TcMn6Os in Amm2; r2SCAN meta-GGA; calculated bandgap energy: 0.00 eV
Mg3SbN in Pm-3m; DD-RSH-CAM with spin-orbit coupling; calculated bandgap energy: 1.17 eV [measured: Mg3SbN (Pm-3m): smallest direct gap 1.3 eV (film, 295 K, optical absorption onset)]
Ba3Sc4O9 in R-3; HSE06 hybrid DFT; calculated bandgap energy: 5.19 eV
Ga2MoO6 in P21/c; r2SCAN+rVV10; calculated bandgap energy: 2.73 eV
B6S in R-3m; HSE06 hybrid DFT; calculated bandgap energy: 2.07 eV
La2Co2S5 in Cmc21; HSE06+D3; calculated bandgap energy: 1.89 eV
Sr3Au2O4 in P42/nmc; r2SCAN meta-GGA; calculated bandgap energy: 1.22 eV
C4Sb in C2/m; r2SCAN+rVV10; calculated bandgap energy: 0.92 eV
ordered Rb0.25K0.5Li0.25Ge0.5Si0.5 in Pnma; r2SCAN meta-GGA; calculated bandgap energy: 1.78 eV
Th2N2Te in I4/mmm; HSE06 hybrid DFT; calculated bandgap energy: 2.34 eV
Cu2Ta2Se5 in P-3m1; r2SCAN+rVV10; calculated bandgap energy: 0.00 eV
LaYO3 in Cm; HSE06 hybrid DFT; calculated bandgap energy: 4.90 eV
PtSiO4 in R-3m; r2SCAN meta-GGA; calculated bandgap energy: 2.65 eV
SrNb in Cmcm; r2SCAN meta-GGA; calculated bandgap energy: 0.00 eV
Na2Ba2Ag2Pb3Bi2Te7 in P3m1; HSE06 with spin-orbit coupling; calculated bandgap energy: 0.28 eV
Ta2N in Pnnm, no spin; r2SCAN meta-GGA; calculated bandgap energy: 0.00 eV [measured: Ta2N (hexagonal, P63/mmc): band gap 0 eV (metallic, no gap)]
YbHgCl2 in P-3m1, start: r²SCAN; GW (G0W0 from r2SCAN); calculated bandgap energy: 1.32 eV
hexagonal MnInO3 in P63cm; HSE06 hybrid DFT; calculated bandgap energy: 2.49 eV
ScAlNb2Te6 in P-3m1; HSE06+D3; calculated bandgap energy: 0.54 eV
Na2BaSiO4 in Pnma; HSE06 hybrid DFT; calculated bandgap energy: 5.56 eV
rhombohedral PbZrO3 in R3c; HSE06 hybrid DFT; calculated bandgap energy: 4.13 eV
CoGaGeO5 in P-1; r2SCAN+U; calculated bandgap energy: 2.47 eV
Ti5Cu8Ga3 in P4/mmm; r2SCAN meta-GGA; calculated bandgap energy: 0.00 eV
Fr2SrCdAt6 in P21/c; HSE06 hybrid DFT; calculated bandgap energy: 2.59 eV
Sn2SiO4 in P2; r2SCAN+rVV10; calculated bandgap energy: 0.32 eV
BaIrO4 in P1; HSE06 hybrid DFT; calculated bandgap energy: 1.58 eV
Ba2LaPaO6 in Fm-3m; HSE06 hybrid DFT; calculated bandgap energy: 5.02 eV
SrFe6WO13 in Fm-3; r2SCAN+U; calculated bandgap energy: 2.05 eV
B2O3-II; r2SCAN0; calculated bandgap energy: 11.99 eV [measured: B2O3 (amorphous): optical gap 7.2 eV]
SrPb3YbSnTe6 in P3m1; HSE06 hybrid DFT; calculated bandgap energy: 1.21 eV
MgMo2O4 in Fd-3m; r2SCAN+U; calculated bandgap energy: 3.20 eV
AlPO4 in I-4; DD-RSH-CAM; calculated bandgap energy: 11.32 eV [measured: AlPO4 (phase not stated): optical gap 8.1 eV]